Within PET-OMAD-S (machine-learned potential), Ag2GeS3 (space group Cc, no. 9) is found to have a lowest optical-branch frequency at the BZ center (negative for an imaginary mode) of 28.55 cm-1.

Rb4HCl3 (space group Cmmm, no. 65) was studied in DFT-PBEsol, where its lowest optical-branch frequency at the BZ center (negative for an imaginary mode) equals 40.91 cm-1, its average ε∞ equals 2.498 and its directionally averaged long-wavelength refractive index equals 1.580.

rutile GeO2 (under uniaxial strain of +2.4% in the [110] direction) was studied in DFT-r2SCAN, where its lattice constant a equals 4.474 angstrom, its cell length c equals 2.856 angstrom, its crystal density equals 6.080 g/cm^3, its average nearest-neighbor distance equals 1.879 angstrom, its shortest Ge–neighbor distance in the first coordination shell equals 1.872 angstrom and its longest center-to-vertex distance in the Ge coordination polyhedron equals 1.963 angstrom. As measured, unstrained GeO2 (P42/mnm) has a = 4.396 Å (298 K, X-ray powder diffraction). As measured, unstrained GeO2 (α, tetragonal, P42/mnm) has a density of 6.239 g/cm³ (293 K).

Zn4HgTe5 (space group I-4m2, no. 119) (+2.4% shear deformation between [100] and [001]) was studied in DFT-r2SCAN, where its lowest optical-branch frequency at the BZ center (negative for an imaginary mode) equals 23.93 cm-1.

Within DSH, brownmillerite-type In2Sr2O5 (under uniaxial strain of +0.8% in the [100] direction) is found to have a calculated band gap of 3.6 eV.

Hg2SnSiSb4 (space group I-4) was studied in SevenNet-0 (machine-learned potential), where its Voigt–Reuss–Hill shear modulus equals 7.59 GPa, its aggregate Young's modulus Y (VRH) equals 21.39 GPa, its C11 equals 46.66 GPa, its C12 equals 37.45 GPa, its C13 equals 34.65 GPa and its C33 equals 45.73 GPa.

Within N12, NbWTe4 (space group Amm2, no. 38) is found to have a DOS near EF (about ±0.4 eV) of 0.506 states/eV per atom.

NbLa2AsO8 (space group I-4m2, no. 119) (under biaxial strain of +1% in the (100) plane) was studied in DFT-PBEsol, where its volume per atom equals 16 Å^3/atom.

Rh4Sc4Te3S (space group P-43m, no. 215) was studied in rev-vdW-DF2 (remark: doubtful: it includes the strain energy of another functional's geometry), where its E_f equals -1.0 eV per atom.

AlFeCo2 (space group Fm-3m, no. 225) (under uniaxial strain of +1.5% in the [111] direction) was studied in DFT-HSE06, where its DOS near EF (about ±0.2 eV) equals 0.519 states/eV per atom, its spin polarisation in the vicinity of the Fermi level equals -47.62 %, its maximum site-projected spin moment equals 3.187 μ_B, its elastic strain energy equals 1.997 meV atom⁻¹ and its uniaxial stress σ (positive in tension) equals 4.126 GPa. When CoFe0.5Al0.5 (Pm-3m) is measured, the ordered moment is 2.68 μB (film, 10 nm, for Fe, 300 K, XMCD sum rules).

Nb3Ta2HfC6 (space group P4/mmm, no. 123) was studied in PET-MAD-S 1.6 (machine-learned potential), where its Voigt–Reuss–Hill shear modulus equals 155.6 GPa, its aggregate Young's modulus Y (VRH) equals 385.8 GPa, its C11 equals 451.9 GPa, its C12 equals 216.2 GPa, its C13 equals 75.26 GPa and its C33 equals 586.0 GPa.

ScMgSe2 (space group P4/mmm, no. 123) was studied in MS1, where its volume per atom equals 21 Å^3/atom.

Within r²SCAN+rVV10, ScHfZnGa (space group P4mm) is found to have an E_f of -0.4 eV per atom.

HfCd6O8 (space group Fm-3m, no. 225) (keeping the Ca6HfO8 lattice) was studied in DFT-HSE06, where its calculated direct gap Eg,dir equals 1.410 eV.

Within DFT-r2SCAN, HgZn7S6Te2 (space group P3m1) (+3% biaxial strain in the (0001) plane) is found to have a calculated direct gap Eg,dir of 0.582 eV.

Within WC, Al4AgMg (space group C2/m, no. 12) is found to have a volume per atom of 17 Å^3/atom.